Computed values

crystal; symmetry; system; experiment; functional; remark; result
cubic Nb2ReRu; No. 225; -; -; linear response in PBEsol; -; EPC constant λ 1.05
rhombohedral I2InLi3Te2; No. 166; -; -; r2SCAN+rVV10; -; average volume per atom 26.7 Å^3/atom
triclinic BaGeO3 (barium metagermanate); No. 2; -; -; r2SCAN+rVV10; -; formation energy per atom -2.49 eV per atom
orthorhombic HoZn3; No. 62; -; -; r²SCAN; 4f moments left out; net magnetization 0.00 μB/atom
vacancy-ordered double perovskite Cs2PdBr6; Fm-3m; -; highest zone-centre phonon = 255 cm⁻¹ (powder, far-infrared ATR peak); PET-MAD, harmonic (on a structure that the potential relaxed and DFT didn't); -; "lowest zone-center optical phonon frequency (MLIP, imaginary shown as negative) 42 cm^-1; highest Γ-point phonon frequency without LO-TO splitting (machine-learning potential) 252 cm^-1; lowest phonon frequency at cell-doubling wavevectors from a machine-learning potential (negative if imaginary) 21 cm^-1; wavenumber of the largest imaginary mode from a machine-learned force field (written as negative, 0 if absent) 0 cm^-1; upper limit of the phonon spectrum predicted by an ML potential 259 cm^-1; average vibrational frequency calculated with a machine-learned force field 99 cm^-1"
hexagonal Cd5Y; No. 191; element: Y; -; PET-MAD, harmonic, on a structure that the potential relaxed and DFT didn't; -; "lowest zone-center optical phonon frequency (MLIP, imaginary shown as negative) -29 cm^-1; highest Γ-point phonon frequency without LO-TO splitting (machine-learning potential) 195 cm^-1; lowest phonon frequency at cell-doubling wavevectors from a machine-learning potential (negative if imaginary) -38 cm^-1; wavenumber of the largest imaginary mode from a machine-learned force field (written as negative, 0 if absent) -38 cm^-1; upper limit of the phonon spectrum predicted by an ML potential 215 cm^-1"
orthorhombic AgAlNa; No. 63; -; -; r²SCAN; -; r2SCAN square-wire resistivity ρ (w = 8 nm, T = 300 K) 14.7 micro-ohm cm
tetragonal ordered Ba0.5Sr0.5Be2N2; No. 83; -; -; r²SCAN; -; average volume per atom 12.8 Å^3/atom